| crystal | symmetry | system | functional | remark | calculated band gap [eV] | expt. |
|---|---|---|---|---|---|---|
| NaCl-type GaAs | - | - | PBEsol+SOC | - | 0.00 | GaAs (cubic, F-43m): band gap 1.42 eV (direct) |
| Al3BN4 | Pm | - | AM05 | - | 4.23 | - |
| La2YLuO6 | Pm | - | B3LYP | - | 5.89 | - |
| Y2Fe5Ni5 | Amm2 | (001) in-plane biaxial strain of +3% | PBE | - | 0.00 | - |
| Sr2PbO4 | Pbam | - | LDA | - | 1.44 | band gap 1.75 eV (orthorhombic Pbam, powder, 300 K, UV-Vis diffuse reflectance) |
| ordered W0.25Mo0.75S0.5Se1.5 | Cm | - | PBE+D3(BJ) | - | 0.72 | - |
| ordered AlSe0.5S0.5 | P-3m1 | lattice parameters set to Ga2SeS values | PW91 | - | 1.02 | - |
| NbRe3 | P4/mmm | - | PBE | - | 0.00 | - |
| WSTe | Pm | (001) in-plane biaxial strain of +1% | LDA | - | 0.34 | - |
| alpha-KHF2 | I4/mcm | +1.5% uniaxial strain along [100], other dimensions held | HSE06@PBE | - | 9.06 | - |
| HfSnO4 | Cmmm | (001) in-plane biaxial strain of +2.4% | GW (G0W0@PBE) | - | 3.80 | - |
| Ni2TeSe | P-6m2 | on the lattice of Cu2TeSe | HSEsol+SOC | - | 0.00 | - |
| HfMoN2 | P3m1 | lattice parameters set to TiMoN2 values | PW91 | - | 0.00 | - |
| willemite-II Si3N4 | - | -2% uniaxial deformation along [111] | HSE06@PBE | - | 5.40 | unstrained Si3N4 (amorphous): band gap 5.0 eV (stoichiometric) |
| Sr2TiMoO6 | I4/m | biaxially strained by +2% in the (110) plane, cell otherwise fixed | HSE06 | - | 0.00 | - |
| marcasite FeS2 | Pnnm | -1% biaxial strain in the (001) plane | GW (G0W0@PBEsol) | doubtful: the step to a band edge, which was taken from another method's bands, may not hold here | 0.69 | - |